According to r2SCAN+rVV10, Ag2InGaS4 [I-4] has a B0 of 67 GPa.
At the r2SCAN level, the YNiGa (101) surface [Pnma] (NM calculation) shows a work function Φ of 2.98 eV.
According to r2SCAN+rVV10, BN4S4F3 [P21/c] has a G of 8 GPa and a tensile modulus of 20 GPa.
At the r2SCAN+rVV10 level, IrNb9Se20 [P-1] shows a calculated density of 6.47 g/cc, an E_hull (compound itself excluded from the hull) of 59 meV per atom, an E_coh of 4.99 eV/atom and a density of states at the Fermi energy of 0.34 per eV per atom.
According to r2SCAN, Ba7Ti6O19 [C2/m] has a calculated density of 5.58 g/cc, an E_hull (compound itself excluded from the hull) of 35 meV per atom and an E_coh of 6.36 eV/atom.
According to r2SCAN, neutral V_Al in H-phase Ti2AlN (Al-rich chemical potentials) has a formation energy of 3.28 eV.
According to r2SCAN, Mn6CuGeN2 [P4/mmm] (remark: the magnetic order is undecided) has a net magnetization of 0.01 Bohr magnetons per atom.
According to r2SCAN+rVV10, Zr3SnC [Cmcm] has a G of 79 GPa and a tensile modulus of 199 GPa.
At the HSE06 level, MgAl2Te4 [I-4] shows a calculated VBM–CBM gap of 2.93 eV.
At the HSE06 level, SrPd3O6 [Cmmm] shows a calculated min. direct gap of 1.08 eV.
According to r2SCAN, a dilute Ge solute in Ni7PtSi8 [P-1] has an enthalpy of solution of Ge of 0.14 eV, a Ge dissolution enthalpy under solute-saturated conditions of 0.14 eV and a Ge solute misfit volume ΔV of 2.3 Å^3.
At the r2SCAN level, V6MnGa [Pm-3] shows a G of 97 GPa and a tensile modulus of 244 GPa.
At the a calculation of effective masses (r2SCAN on HSE06's structure, without spin-orbit coupling) level, sodium zinc orthosilicate [Pc] shows an energy of the lowest opposite-spin conduction state above the conduction band minimum of 0.00 eV, an interband spacing to the next-higher band at the electron band edge of 3.46 eV, a minimum energy spacing between the highest and second-highest valence bands near the band edge of 0.00 eV, a lowest hole effective mass in any crystal direction of 3.43 m_e, a highest hole effective mass in any crystal direction of 30.5 m_e and a depth of the highest opposite-spin valence state below the valence band maximum of 0.00 eV.
At the HSE06 level, LiGdTe2 [P3m1] shows a calculated VBM–CBM gap of 1.79 eV.
According to r2SCAN+rVV10, MgZnTeS [P3m1] has a calculated density of 4.07 g/cc, an E_hull (compound itself excluded from the hull) of 77 meV per atom and an E_coh of 3.31 eV/atom.
At the r2SCAN+rVV10 level, Ag24IrP7Te32 [P1] shows a volume of 28.8 Å3/atom.
At the r2SCAN level, neutral V_N in Sc3Zr5N8 [R-3m] (N-rich chemical potentials) shows a formation energy of 3.97 eV.
At the r2SCAN level, Ti2VPd [P4/mmm] shows a B0 of 141 GPa.
At the r2SCAN level, the Ta4MoFe (001) surface [P4/mmm] shows a surface energy per unit area of 2.91 J/m².
According to r2SCAN, the La6TeO12 (0001) surface [R-3] has a CBM depth below vacuum (semi-local functional) of 2.35 eV and a semilocal ionisation potential IP = E_vac − EV of 5.92 eV.
According to r2SCAN, the (101) surface of AlWCl8 [Cmcm] has a surface energy per unit area of 0.03 J/m².
At the r2SCAN level, neutral V_Cu in Cu2InGaTe4 [I-4] (Cu-rich chemical potentials) shows a formation energy of 0.19 eV.
When AlPO4 (P3121) is measured, the volume is 12.86 Å³/atom (diffraction). At the r2SCAN+rVV10 level, aluminum orthophosphate [P21] shows a volume of 14.6 Å3/atom.
According to HSE06, Ag2CdSnSeS3 [Cm] has a valence-band Nv*K* at the HSE06 level of 2.1, a HSE06 hole effective mass along the lightest direction of 0.30 m_e, a largest principal hole effective mass (HSE06) of 4.16 m_e, a minimum vertical separation between the two highest valence bands near the VBM (HSE06) of 0.03 eV, an assured hole Fermi surface complexity factor (HSE06) of 2.1 and an assured HSE06 hole DOS effective mass of 1.05 m_e.